Computed values

According to DFT-HSE06, ScRhPtSn [I-4m2] (remark: without LO-TO splitting) has a highest-frequency Γ mode without LO–TO splitting of 275 cm^-1.

According to DFT-HSE06, zinc monoxide [R3m] has a computed band gap E_g of 2.45 eV. Experimentally, ZnO (phase not stated) has a band gap of 3.37 eV (bulk literature value).

At the DFT-r2SCAN level, IrRh [Pmmn] shows a room-temperature resistivity of 6.5 μΩ-cm.

At the PBEsol+DMFT level, Co8N [Fm-3m] ([001]–[110] shear strain: +3%) shows a largest long-lived d-shell local moment in the paramagnetic state of 1.274 Bohr magnetons, a largest equal-time local magnetic moment of any d shell of 1.776 Bohr magnetons and an effective mass enhancement of 2.539.

According to PET-MAD-S 1.6 (machine-learned potential), BaAgBiSe3 [P21/m] has a B_0 of 38 GPa.

At the MACE-MPA-0 (machine-learned potential) level, AcHgO6I [P312] (+3% biaxial strain in the (0001) plane) shows a V/N of 16.4 Å³ per atom.

According to PET-OMAD-S (machine-learned potential), BaAgGe3 [I4mm] has a V/N of 22.4 Å³ per atom.

At the optB86b-vdW level, PbGeSi6 [Cm] shows a D(E) averaged from about 0.2 eV below to about 0.2 eV above E_F of 0.049 states/eV per atom.

According to SG4, ordered Sn0.5Si0.5HfO4 [Cmmm] has a harmonic mean of the directional hole effective masses of 1.827 m0.

According to DFT-HSE06, ordered SnS1.75Se0.25 [R3m] (pressurized to 6 GPa) has a computed lowest direct bandgap of 1.596 eV.

At the G0W0+BSE level, BaSr5Si2O10 [Fmm2] (-1.2% biaxial strain in the (001) plane) shows a n_BSE(589 nm) of 1.879.

According to r2SCAN+SOC, Mg6GaSn [Amm2] has a V/N of 21.6 Å³ per atom.

At the DFT-r2SCAN level, rhombohedral BaTiO3 [R3m] (-0.8% uniaxial strain along [1-100]) shows an E_strain of 0.525 meV per atom and an axial stress under uniaxial loading (tensile positive) of -1.347 GPa.

At the DFT-PBEsol level, A15 niobium stannide (+1.6% strain applied along the [001] axis) shows a V/N of 18.2 Å³ per atom. Measurements on unstrained Nb3Sn (Pm-3n) find a volume of 18.42 Å³/atom (diffraction).

According to PET-OMat-S (machine-learned potential), SnGe5Se5Te [P3m1] (remark: without LO-TO splitting) has a highest-frequency Γ mode without LO–TO splitting of 203 cm^-1.

At the GAM level, ZrNi2Si2 [I4/mmm] (-1.5% isotropic strain within the (110) plane) shows a D(E) averaged from about 0.2 eV below to about 0.2 eV above E_F of 0.581 states/eV per atom, an E_strain of 9.548 meV per atom and an average in-plane stress (σ_xx + σ_yy)/2 (tensile > 0) of -7.549 GPa.